Computed values

* tetragonal stannous oxide: rev-vdW-DF2 average volume per atom 17.9 A^3/atom; vs lab value: volume = 18.13 Å³/atom (296 K, diffraction)